First-principles data

YAgO2 (P63/mmc, No. 194), Hg at the Ag position, +1.2% biaxial strain in the (0001) plane (indexed on the ordered cell), 1 in 8 by DFT-PBE -> substitution energy 1.09 eV
(100) InGa2Sb3 surface (I-4m2, No. 119), 4.4 Å thick layer by DFT-r2SCAN -> ionization potential 4.93 eV
(11-20) SnSi2Ge3 surface (P3m1, No. 156), slab thickness 6.1 Å, H-passivated by revPBE -> ionization potential 4.58 eV
InGaSSe (P3m1, No. 156), neutral Se-on-S antisite defect (next to 3 In), 32-atom simulation cell by PBE+D3(BJ) -> mean outward shift of the defect site's first shell of neighbours 0.025 Å, largest shift of a host atom 0.030 Å
S (P3121, No. 152), neutral vacancy, 24-atom simulation cell by DFT-PBEsol -> mean outward shift of the defect site's first shell of neighbours -0.130 Å, largest shift of a host atom 0.323 Å
GaBNSb (P3m1, No. 156) by DFT-PBEsol -> lattice constant a 3.446 Å, lattice constant c 5.833 Å
InCuGa2O4 (P-6m2, No. 187), neutral interstitial O, 32-atom supercell, elemental reference states by DFT-PBEsol -> formation energy -0.61 eV
(11-20) wurtzite AlAs surface, 4.0 Å thick layer by DFT-PBEsol -> ionization potential 5.75 eV [lab value: AlAs (F-43m): ionisation energy = 6 eV]
La2CoNi (R3m, No. 160) by DFT-PBEsol (remark: doubtful: it includes the strain energy of another functional's geometry) -> formation energy -0.08 eV per atom
(010) Ti2TaMo3 surface (Cmmm, No. 65), 9.2 Å thick layer by DFT-PBEsol -> work function 4.69 eV
BaPbS2O8 (Pmc21, No. 26) by MACE-MPA-0 (machine-learned potential) -> formation energy -2.02 eV per atom
MgAuGa (P-62m), In substituting for Au (next to 6 Ga and 3 Mg), 16.7% In by DFT-PBEsol -> density of states within about 0.4 eV of the Fermi level 0.340 states/eV per atom
orthorhombic CaCl2 (Pnnm), Se substituting for Cl, 1 in 16 by DFT-PBEsol -> substitution energy 3.18 eV
Nb2FeNiS2 (Pm, No. 6) by DFT-PBE (remark: doubtful) -> formation energy -0.42 eV per atom
(001) rock-salt MgSe surface, 8.2 Å thick layer by DFT-r2SCAN -> surface energy 0.42 J/m²
(11-20) TaPbS2 surface (P63/mmc, No. 194), 4.9 Å thick layer by r²SCAN+rVV10 -> work function 4.26 eV
CoPd (P3m1, No. 156) by DFT-PBE -> density of states within about 0.4 eV of the Fermi level 1.018 states/eV per atom, spin polarisation near the Fermi level -64.57 %, largest spin moment on one atom 1.990 μB [lab value: CoPd (alloy, Fm-3m): ordered moment = 2 μB (for Co, neutron diffuse scattering)]
ZrNiSi2 (Pmn21, No. 31) by PET-OMat-S (machine-learned potential) -> bulk modulus 139 GPa
W2B (I4/mcm, No. 140) by DFT-r2SCAN -> density of states within about 0.4 eV of the Fermi level 0.505 states/eV per atom
NbWSe4 (Cm), sheet, 1 layer by PBE+D3(BJ) -> cleavage energy 0.64 J/m²
Ge11AsSi4 (Cm, No. 8), middle dopant–dopant configuration by CHGNet 0.3.0 (machine-learned potential) -> interaction energy of the pair (negative for attraction) 0.021 eV
NaNO2 (Imm2), (110) surface, 15.2 Å film by DFT-PBE -> surface energy 0.10 J/m²
LiPt2 (Fd-3m), Mg substituting for Li, 1 in 8 by DFT (LDA) (remark: doubtful: it includes the strain energy of another functional's geometry) -> substitution energy -1.01 eV
SnSiS2Se2 (C2, No. 5), Ga at the Si position, +3% biaxial strain in the (001) plane ({110} in the parent tetragonal cell), 1/5 doping by DFT-PBEsol (remark: doubtful: the moment doesn't fit the electron count, so bands are partly filled on this k-mesh) -> calculated widest gap near the Fermi level 1.582 eV, calculated gap between filled and empty levels 0.000 eV
(001) GdB12 surface (Fm-3m, No. 225), 7.5 Å thick layer by DFT-PBEsol -> mean distance to the nearest neighbour 1.750 Å, distance between the film's outermost nuclei 5.992 Å, shortest distance between two atoms 1.650 Å
tsumoite (BiTe), Sb at the Bi position (site 1 of 3), 1-in-18 replacement by HSE06@PBE -> calculated gap between filled and empty levels 0.092 eV
half-Heusler TaFeSb (F-43m), (110) surface, 10.5 Å film by DFT-PBEsol (remark: doubtful: it includes the strain energy of another functional's geometry) -> surface energy 2.35 J/m²
Ta2Mo8Ge3Si3 (C2, No. 5) by DFT-PBE -> formation energy -0.27 eV per atom
Pb2CGe (R3m), (11-20) surface, 6.6 Å film by r²SCAN+SOC (remark: doubtful) -> density of states within about 0.2 eV of the Fermi level 0.416 states/eV per atom
TiNb2CN2 (Imm2, No. 44), Hf at the Nb position (site 1 of 2), 25% Hf doping by PBEsol+SOC -> density of states within about 0.4 eV of the Fermi level 0.373 states/eV per atom
HfZr3CN3 (Amm2, No. 38), neutral interstitial N, 32-atom supercell, elemental reference states by DFT-PBEsol -> formation energy 2.55 eV
TiSiC2 (P63mc, No. 186) by DFT-PBE -> lattice constant a 3.237 Å, lattice constant c 10.41 Å, density 3.515 g/cm³, mean distance to the nearest neighbour 1.925 Å, shortest distance between two atoms 1.886 Å